DFT results

[HSE06 hybrid DFT] ZrPtNi4 (space group F-43m), neutral N interstitial, 24-atom cell, from the pure elements (remark: doubtful: it includes the strain energy of another functional's geometry): defect formation enthalpy ΔHf = 1.36 eV
[HSE06 hybrid DFT] KNaTl₂O₂ (potassium sodium thallium oxide) (space group Cm), (010) surface plane, film thickness 3.5 Å: E_vac − E_VBM = 3.76 eV
[PET-OMAD-S (machine-learned potential)] Sn₄S₆SeTe (space group P3m1), neutral vacancy on the S sublattice (site 5 of 6), vs. pure elements, 36 atoms/cell (remark: doubtful: it includes the strain energy of another functional's geometry): defect formation enthalpy ΔHf = 1.37 eV
[r2SCAN meta-GGA] intermetallic ZrTa₂Fe₃ (space group P4/mmm): lattice parameter a = 3.087 Å, unit cell dimension c = 9.414 Å, mass density = 11.49 g/cm^3, average nearest-neighbour interatomic distance = 2.650 Å, min. internuclear distance = 2.611 Å
[HSEsol] NbMo₃S₄Se₄ (space group P-6m2), I substituting for Se (next to 3 Nb), 1/16 substitution: average DOS within approximately ±0.4 eV of the Fermi level = 0.132 states/eV per atom
[HSE06 hybrid DFT] Ba₂Ag₄SbAs₃ (space group C222), Pb substituting for As (5-fold site), 1/9 substitution: average DOS within approximately ±0.4 eV of the Fermi level = 0.287 states/eV per atom
[HSE06 hybrid DFT] HfPo (space group P63/mmc), (10-10) surface, 9.6 Å film (remark: doubtful: the cells may differ in a second way, such as a distortion that only some of them made, so their differences needn't come from the stated change): E_vac − EF = 3.86 eV
[TASK] palmierite-type Sr₃V₂O₈, Sn substituting for vanadium, x_Sn = 12.5% (remark: doubtful: the cell's symmetry or starting geometry may have kept it from a lower structure): max. atomic spin moment ms = 0.306 μ_B
[r2SCAN meta-GGA] In₅P₂AsSb₂ (space group Cm), Si substituting for P, 1/6 substitution (remark: doubtful): energy of substitution = 1.45 eV
[DFT (PBEsol)] intermetallic Nb₄VIr₅ (space group P4/mmm): E_f = -0.53 eV per atom
[DFT (PBEsol)] Nb₄NiP (niobium nickel phosphide) (space group P4/mcc), neutral P-on-Ni antisite defect, supercell size: 24 atoms: average DOS within approximately ±0.4 eV of the Fermi level = 0.790 states/eV per atom
[rVV10] TeO₃ (space group C2/m): cell volume per atom = 14.2 Å³/atom [measured: TeO3 (R-3c): volume 11.35 Å³/atom (diffraction)]
[DFT (PBEsol)] Pb₂CdSSe₂ (space group Imm2), neutral vacancy on the Pb sublattice (site 1 of 2), vs. pure elements, 30 atoms/cell: defect formation enthalpy ΔHf = 1.89 eV
[HSE06 hybrid DFT] intermetallic Zr₅Fe₄Rh (space group P4/mmm), (110) surface plane, film thickness 6.7 Å (remark: doubtful): E_vac − EF = 4.05 eV
[mBEEF] TaMoN₂ (tantalum molybdenum nitride) (space group P-3m1), (11-20) surface plane, film thickness 8.6 Å: average DOS within approximately ±0.2 eV of the Fermi level = 0.451 states/eV per atom
[HSE06 hybrid DFT] intermetallic Hf₅PtZn₄ (space group P4/mmm), (101) surface plane, film thickness 12.9 Å: E_vac − EF = 4.03 eV